Simulation summary

Ba3Fe2GeO9 in P-3m1 by BLYP → magnetic moment 0.53 μ_B/atom
AuIn2 in Fm-3m, -1.5% biaxial strain in the (110) plane by HISS+SOC → theoretical bandgap energy 0.00 eV; vs measured: unstrained AuIn2 (Fm-3m): band gap 0 eV (a metal, no gap)
Ti<sub>5</sub>SnSi<sub>2</sub> in I4/mcm, No. 140 by DFT-r2SCAN → formation energy from the elements -0.64 eV atom⁻¹
Ba3BiO in Pm-3m by DFT-PBEsol → V/N 30.9 Å^3/atom
CrPt<sub>4</sub>NiP in P4/mmm, No. 123 by r2SCAN+rVV10 → near-Fermi-level density of states (DOS, window half-width ≈ 0.2 eV) 0.791 states/eV per atom, DOS spin polarization near E<sub>F</sub> 73.30 %, maximum atom-resolved spin moment 3.131 μB
LuSbO<sub>4</sub> in I4<sub>1</sub>/amd, No. 141 by MS-PBEl → formation energy from the elements -2.14 eV atom⁻¹
Co<sub>2</sub>GaGe in Fm-3m, No. 225, ε_[111] = +2.25%, uniaxial by DFT (LDA) → near-Fermi-level density of states (DOS, window half-width ≈ 0.2 eV) 0.665 states/eV per atom, average Fermi velocity 3.028 10⁵ m/s, DOS spin polarization near E<sub>F</sub> -1.08 %, maximum atom-resolved spin moment 0.438 μB
Au<sub>2</sub>CdGeTe<sub>4</sub> in Amm2, No. 38 by DFT-HSE06 (remark: doubtful: it includes the strain energy of another functional's geometry) → energy per atom referenced to the I-42m atomic arrangement 61.18 meV atom⁻¹
MgSn2Sb2 in R-3m by PBEsol+SOC (remark: doubtful: it includes the strain energy of another functional's geometry) → formation energy from the elements -0.12 eV atom⁻¹
Sn<sub>3</sub>As<sub>4</sub> in P-43m, No. 215, at p = 2 GPa by DFT-PBEsol (remark: without LO-TO splitting) → highest phonon wavenumber at q = 0 (without LO–TO splitting) 227 cm⁻¹
TaWS<sub>2</sub>Se<sub>2</sub> in R3m, No. 160 by rev-vdW-DF2 → formation energy from the elements -0.87 eV atom⁻¹
Ni<sub>3</sub>Ir in Immm, No. 71 by TM (remark: doubtful: it includes the strain energy of another functional's geometry) → formation energy from the elements 0.13 eV atom⁻¹
MoP2 in Cmc21, at 3 GPa by HISS → near-Fermi-level density of states (DOS, window half-width ≈ 0.2 eV) 0.107 states/eV per atom
Ni<sub>2</sub>PtAl<sub>3</sub> in P3m1, No. 156, +1% biaxial strain parallel to (10-10) by DFT (LDA) → near-Fermi-level density of states (DOS, window half-width ≈ 0.2 eV) 0.507 states/eV per atom
H<sub>8</sub>Ni<sub>3</sub>P<sub>2</sub>O<sub>12</sub> in P2<sub>1</sub>/c, No. 14 by DFT-r2SCAN → maximum atom-resolved spin moment 1.721 μB
LuAg<sub>4</sub> in I4/m, No. 87 by DFT-r2SCAN → V/N 18.6 Å^3/atom; vs measured: volume 18.50 Å³/atom (diffraction)
Sc<sub>4</sub>Au<sub>3</sub>Cu in P4/mmm, No. 123, +1.5% biaxial strain parallel to (001), zero out-of-plane strain by MACE-MPA-0 (machine-learned potential) → energy difference ΔE with respect to the unstrained lattice 4.770 meV atom⁻¹, mean in-plane stress (negative in compression) 2.600 GPa
Nb2O5 in P-1 by r2SCAN+rVV10 (remark: doubtful) → hole effective mass (harmonic mean over directions) 1.051 m_e
LaInCdTeSe<sub>2</sub> in Pm, No. 6, at the lattice parameters of LaInZnTeSe<sub>2</sub> by DFT-HSE06 → theoretical E<sub>g</sub>^dir 1.841 eV
Ba<sub>2</sub>NiF<sub>6</sub> in I4/mmm, No. 139 by DFT (LDA) → maximum atom-resolved spin moment 1.668 μB; vs measured: ordered moment 1.9 μB (tetragonal, for Ni, 4.2 K)
SnBr<sub>2</sub>I<sub>2</sub> in C2/c, No. 15 by MS1 → theoretical bandgap energy 2.45 eV
Ca<sub>2</sub>ZnO<sub>3</sub> in Immm, No. 71 by DFT-PBEsol (remark: doubtful) → hole effective mass (harmonic mean over directions) 1.117 m_e
Na<sub>4</sub>TeO<sub>5</sub> in I4, No. 79, +0.5% biaxial strain parallel to (110) by DFT (LDA) → theoretical bandgap energy 1.72 eV
SrNi<sub>2</sub>SiGe in I4mm, No. 107 by DFT-HSE06 → stiffness matrix element C33 79.22 GPa, stiffness matrix element C44 36.46 GPa, ν<sub>VRH</sub> 0.233, longitudinal wave speed c<sub>L</sub> in a polycrystal 4.515 km s⁻¹, polycrystalline transverse sound velocity 2.664 km s⁻¹, Debye characteristic temperature from elastic data 339.5 K
Pb4Zn4S7Se in P3m1 by MACE-MPA-0 (machine-learned potential) → formation energy from the elements -0.54 eV atom⁻¹
Ba<sub>4</sub>SnGe<sub>3</sub>O<sub>12</sub> in P1, No. 1, -1% biaxial strain parallel to (001) by DFT-HSE06 → V/N 17.3 Å^3/atom
CoNi<sub>2</sub>Cu<sub>5</sub> in C2/m, No. 12 by MACE-MPA-0 (machine-learned potential) → formation energy from the elements 0.06 eV atom⁻¹
Ca<sub>8</sub>InN<sub>4</sub> in R-3m, No. 166 by DFT-r2SCAN (remark: doubtful: the average over energy may be far from the value at the Fermi level itself, and can even change the other way) → near-Fermi-level density of states (DOS, window half-width ≈ 0.4 eV) 0.374 states/eV per atom
KSc<sub>2</sub>NbO<sub>6</sub> in C2/m, No. 12 by DFT-r2SCAN (remark: doubtful) → m<sub>e</sub>* 1.55 m_e
Ge<sub>2</sub>ZnO<sub>3</sub> in P2<sub>1</sub>/m, No. 11, at the lattice parameters of Sn<sub>2</sub>ZnO<sub>3</sub> by rev-vdW-DF2 → hole effective mass (harmonic mean over directions) 3.132 m_e
MgCd<sub>3</sub>Se<sub>3</sub>Te in Amm2, No. 38, at the lattice parameters of MgZn<sub>3</sub>Se<sub>3</sub>Te by DFT-HSE06 (remark: doubtful: a control may not isolate what it is meant to, or may not be quite as described) → theoretical E<sub>g</sub>^dir 1.784 eV, hole effective mass (harmonic mean over directions) 0.318 m_e
PtRh<sub>5</sub>Al<sub>6</sub> in Cmmm, No. 65 by PET-OMat-S (machine-learned potential) → bulk modulus B 188 GPa